Computed values

Compound  Space group  System  Theory  Remark  Calculated bandgap [eV]  measured
N24PbTa8Zn15  P1, no. 1  -  HSE06 hybrid DFT  -  2.34  -
Li2O6SnTe  Pnn2, no. 34  -  G0W0 with spin-orbit coupling  -  5.09  band gap 4.0 eV
S2Sb2Te  R3m, no. 160  -  rev-vdW-DF2  -  0.60  -
F8Nb2O  C2/m, no. 12  -  HSE06 hybrid DFT  -  4.82  -
Br2HNd  P6_3/mmc, no. 194  -  HSE06 hybrid DFT  4f levels left out  4.58  -
AgS4Sc6  Cmcm, no. 63  -  HSE06 hybrid DFT  -  0.00  -
ordered ZnSiAs1.5P0.5  C2, no. 5  -  HSE06+D3  -  1.72  -
cubic spinel zinc gallium oxide  -  start: r²SCAN  GW (G₀W₀@r²SCAN)  -  4.98  -
tetragonal lithium metaborate  -  -  HSE06 hybrid DFT  -  9.20  LiBO2 (P21/c): optical gap 7.56 eV (vacuum-UV transmission cutoff)
AgK2TaTe4  Fddd, no. 70  -  HSE06 hybrid DFT  -  2.02  -
ordered ZnGe0.9375Si0.0625O3  R3, no. 146  -  r²SCANh  -  4.34  -
O6Pm2Se  P2_1/c, no. 14  -  DD-RSH-CAM  4f levels left out  6.52  -
As16S17  P1, no. 1  -  G0W0 with spin-orbit coupling  -  3.08  -
clinobarylite (BaBe2O7Si2)  -  -  an optimally tuned hybrid with spin-orbit coupling  -  9.43  -
AgCdInS3  Cm, no. 8  -  an optimally tuned hybrid with spin-orbit coupling  -  1.60  -
AgCuSiTe4Zn  I-4, no. 82  -  HSE06 hybrid DFT  -  0.95  -
Nb4NiO32Sr23  P1, no. 1  -  HSE06 hybrid DFT  -  1.23  -
BaCdSe2  Pnma  -  HSE06 hybrid DFT  -  2.07  -
ordered Ba0.5Sr0.5O2  C2/m, no. 12  -  HSE06 hybrid DFT  -  4.71  -
CLu2Se  P6_3/mmc, no. 194  -  r2SCAN meta-GGA  -  0.00  -
In2Li2Se6Si  Cc, no. 9  -  HSE06 hybrid DFT  -  2.44  band gap 2.54 eV (powder)
AgTe2Tm  P3m1, no. 156  -  HSE06 hybrid DFT  4f levels left out  1.75  -
InO12Y7  P1, no. 1  without spin polarization  r2SCAN meta-GGA  -  4.00  -
Cs2K2O5Te  P4_2/mnm, no. 136  -  HSE06 hybrid DFT  -  3.95  -
Bi4Se7Si  P-3m1, no. 164  -  HSE06 hybrid DFT  -  0.85  -
Pd7MoSe16  R-3  -  r²SCAN+rVV10  -  0.00  -
AsB2P  I-42d, no. 122  -  HSE06 hybrid DFT  -  1.85  -
SrCaTbBiO6  P21  -  HSE06 hybrid DFT  4f levels left out  3.79  -
wurtzite-derived N3PZn2  -  -  r2SCAN meta-GGA  -  3.13  band gap 3.7 eV (powder, diffuse reflectance)
InOF (indium oxide fluoride)  Fddd, no. 70  -  HSE06 hybrid DFT  -  3.13  -
YHSe  P-6m2  -  HSE06 hybrid DFT  -  2.31  -
Al7Ge8LuO28  P1, no. 1  without spin polarization  HSE06 hybrid DFT  -  5.45  -